{"formula": "CsCl-type barium monotelluride", "case": "P = 6 GPa", "xc": "HSE06", "calculated Eg [eV]": 1.13}
{"formula": "aluminum(III) oxide", "sg": "P63/mmc", "xc": "HSE06", "calculated Eg [eV]": 6.24, "experimental value": "Al2O3 (α, R-3c): band gap 8.8 eV (300 K)"}
{"formula": "HfS6Ti2", "sg": "P-31m", "xc": "HSE06+D3(BJ)", "calculated Eg [eV]": 0.75}
{"formula": "Ge2PtSiSr", "sg": "I4mm", "xc": "PBEsol", "calculated Eg [eV]": 0.00}
{"formula": "CuKSe", "sg": "P63/mmc", "xc": "r²SCAN", "calculated Eg [eV]": 0.61}
{"formula": "zinc metatitanate", "sg": "Cmc21", "case": "+1.5% strain applied along the [010] axis", "xc": "HSE06", "calculated Eg [eV]": 3.94, "experimental value": "unstrained ZnTiO3 (R-3): band gap 3.1 eV"}
{"formula": "CuGe2La2Pd", "sg": "P-6m2", "xc": "HSE06", "calculated Eg [eV]": 0.00}
{"formula": "InGa3S2Te4", "sg": "P1", "xc": "LDA", "calculated Eg [eV]": 1.21}
{"formula": "VCdBr4", "sg": "C2/m", "xc": "LDA", "calculated Eg [eV]": 0.36}
{"formula": "AlBGa3Sb5", "sg": "Imm2", "xc": "BLYP", "calculated Eg [eV]": 0.00}
{"formula": "Cd2K2SnTe4", "sg": "C2/m", "xc": "PBEsol", "calculated Eg [eV]": 0.81}
{"formula": "ordered AlAs0.5Sb0.5", "sg": "R3m", "xc": "PBEsol+D3", "calculated Eg [eV]": 0.58}
{"formula": "CaCO3", "sg": "C2/m", "xc": "HISS+SOC", "calculated Eg [eV]": 7.28}
{"formula": "BaRaSe2", "sg": "P4/mmm", "case": "(1,1) superlattice", "xc": "HSE06", "calculated Eg [eV]": 2.91}
{"formula": "CuInS2", "sg": "P3m1", "xc": "HSE06", "calculated Eg [eV]": 1.50, "experimental value": "CuInS2 (chalcopyrite, I-42d): band gap 1.55 eV (direct)"}
{"formula": "pyrite-type ruthenium ditelluride", "case": "P = 2 GPa", "xc": "HSEsol", "calculated Eg [eV]": 0.66, "experimental value": "RuTe2 (Pa-3) at ambient pressure: band gap 0.39 eV (single crystal, optical absorption)"}
{"formula": "Ta6CN5", "sg": "P-6m2", "xc": "HSE06", "calculated Eg [eV]": 0.00}
{"formula": "IrNi2Y3", "sg": "P4/mmm", "xc": "HSE03", "calculated Eg [eV]": 0.00}
{"formula": "Ag2Ca2F2SeTe", "sg": "P4mm", "case": "fixed Sr2Ag2SeTeF2 cell", "xc": "HSE06", "calculated Eg [eV]": 1.44}
{"formula": "Al3CoGe2Sc3", "sg": "P-62m", "case": "biaxially strained by +1.5% in the (10-10) plane", "xc": "LDA", "calculated Eg [eV]": 0.00}
{"formula": "Ag3GeY", "sg": "P4mm", "xc": "r²SCAN", "calculated Eg [eV]": 0.00}
{"formula": "ordered Mg0.4Zn0.6O", "sg": "I4/mmm", "case": "biaxially strained by +3% in the (001) plane", "xc": "LAK", "calculated Eg [eV]": 2.38, "experimental value": "Mg0.4Zn0.6O (alloy, wurtzite, P63mc): optical gap 4.35 eV (film, 298 K, approximate, excitonic absorption edge, barrier layers, optical transmittance)"}
{"formula": "LiFeO2", "sg": "P2/c", "xc": "PBEsol+DMFT", "calculated Eg [eV]": 3.31}
{"formula": "Ga2N4SnZn", "sg": "I-4", "xc": "revPBE0", "calculated Eg [eV]": 2.62}